Computed values

## Sn5C4Ge (#160)
LDA results
mean atomic volume: 17.9 A^3/atom

## Sn2S3Se, isolated sheet
HSE06@PBE results
calculated Eg: 1.87 eV

## ZrHfN2 (P-6m2)
PET-OMat-S (machine-learned potential) results
lowest optical phonon frequency at Γ (imaginary shown as negative): 144.9 1/cm

## AuCdSn2 intermetallic (#164)
PET-OMat-S (machine-learned potential) results
lowest optical phonon frequency at Γ (imaginary shown as negative): 40.89 1/cm

## Ba3B2P4 (#19)
PBE results
remark: doubtful: it includes the strain energy of another functional's geometry
enthalpy of formation: -0.71 eV per atom

## cesium carbonate (Cs2CO3) (#193), fixed Tl2CO3 cell
r2SCAN results
hole effective mass mh* harmonically averaged over directions: 1.286 m0

## B4N3As (#187)
PBE+D3(BJ) results
enthalpy of formation: 0.21 eV per atom

## SnSi3Ge4 (#38)
PBEsol results
mean atomic volume: 23.7 A^3/atom

## Ga2Al2N3Sb (#6)
MACE-MPA-0 (machine-learned potential) results
remark: without LO-TO splitting
highest Γ-point phonon frequency: 724 1/cm

## TiHfCN (#123), ε_[001] = +1.6%, uniaxial
PBEsol results
a: 3.143 Å
unit cell dimension c: 4.440 Å
volumetric mass density: 9.554 g/cc
mean NN distance: 2.220 Å
distance from hafnium to the closest atom in its first coordination shell: 2.220 Å
maximum first-shell bond length around hafnium: 2.223 Å

## gadolinium nickel copper germanide (GdNiCu8Ge2) (#141)
PBE+U results
mean atomic volume: 14.0 A^3/atom

## alpha-LiH2N, under 6 GPa
PBEsol results
hole effective mass mh* harmonically averaged over directions: 3.296 m0

## cadmium mercury zinc oxide (CdHg2Zn3O6) (#8), (100) biaxial strain, ε = -1.5%
PBEsol results
a: 19.01 Å
cell length b: 3.299 Å
unit cell dimension c: 5.335 Å
volumetric mass density: 7.996 g/cc
mean NN distance: 2.032 Å
distance from cadmium to the closest atom in its first coordination shell: 2.154 Å

## α-Ga4GeO8, (010) biaxial strain, ε = -1%
PBE+D3 results
conduction-band effective mass: 0.26 m0

## tungsten molybdenum sulfide (WMoS4), isolated sheet, biaxial strain ε∥ = +1%
PBE results
ionization potential (IP): 5.76 eV

## novgorodovaite (CaCH2O3Cl)
HSE06@PBE results
calculated minimum direct band gap: 5.258 eV

## GaS (Fm-3m)
LDA results
enthalpy of formation: -0.58 eV per atom
experimental value: GaS (P63/mmc): formation enthalpy -50 kcal/mol (298 K)

## vanadium cobalt silicide (VCoSi) (#216), (001) biaxial strain, ε = +2%
HSEsol results
calculated Eg: 1.32 eV

## tantalum vanadium nitride (TaV2N3) (#8)
MACE-MPA-0 (machine-learned potential) results
G_VRH: 115.4 GPa
modulus of elasticity (Hill average): 305.7 GPa
isotropic Poisson ratio (VRH): 0.325
aggregate compressional wave velocity VP: 6.870 km/s
vt (polycrystal): 3.499 km/s
elastic-constant Debye temperature TD: 550.4 K

## MnCl2, sheet
PBEsol+U results
maximum local spin moment: 4.443 μB

## Li2Sr2CTe (#31)
PBE results
hole effective mass mh* harmonically averaged over directions: 0.431 m0

## C15 TaV2, ε_[001] = +2%, uniaxial
PBEsol results
mean density of states in a window of roughly ±0.2 eV centred on EF: 1.450 states/eV per atom
energy difference ΔE with respect to the unstrained lattice: 2.257 meV per atom
σ_uniaxial (tensile > 0): 2.792 GPa

## Y2TaNO8 (#8)
HSEsol results
calculated Eg: 0.76 eV

## potassium yttrium tin oxide (KYSn2O6) (#38), under 2.5 GPa
r2SCAN results
a: 8.061 Å
cell length b: 5.645 Å
unit cell dimension c: 5.729 Å
volumetric mass density: 5.878 g/cc
mean NN distance: 2.124 Å
distance from yttrium to the closest atom in its first coordination shell: 2.329 Å

## Cu3O2Se (#187)
LDA results
remark: doubtful: it includes the strain energy of another functional's geometry
enthalpy of formation: -0.33 eV per atom

## BaAg2Pb intermetallic (#166)
PBE results
mean density of states in a window of roughly ±0.2 eV centred on EF: 0.307 states/eV per atom
average Fermi velocity: 6.792 10⁵ m/s

## Sb2As2Se3Te3 (#6), ε_[100] = +2.4%, uniaxial
HSE06@PBE results
calculated Eg: 0.38 eV

## titanium vanadium phosphide (TiVP2) (#44), ε_biax = +2.4% in the (010) plane, all other strains zero
SevenNet-0 (machine-learned potential) results
energy difference ΔE with respect to the unstrained lattice: 15.07 meV per atom
half-trace of the in-plane stress tensor (compression negative): 6.721 GPa

## layered perovskite Sr2RuO4 (I4/mmm)
MACE-MPA-0 (machine-learned potential) results
mean atomic volume: 14.1 A^3/atom
experimental value: volume 13.55 Å³/atom (100 K, diffraction)

## wurtzite aluminum nitride (#186)
PBEsol+D3(BJ) results
mean atomic volume: 10.3 A^3/atom
experimental value: volume 10.43 Å³/atom (diffraction)

## HfVO4 (Pc), no spin
r2SCAN results
remark: doubtful
mean density of states in a window of roughly ±0.4 eV centred on EF: 0.535 states/eV per atom

## Li6CoAs2 (P-62m)
PBEsol results
enthalpy of formation: -0.22 eV per atom